Simulation summary

PET-OMAD-S (machine-learned potential) gives YF3 (yttrium fluoride) [Pm-3m] an average volume per atom of 20 Å³ per atom. When YF3 (Pnma) is measured, the volume is 11.96 Å³/atom (diffraction). DFT (r2SCAN) predicts that ordered In0.5Al0.5N [P3m1] has an average volume per atom of 13 Å³ per atom.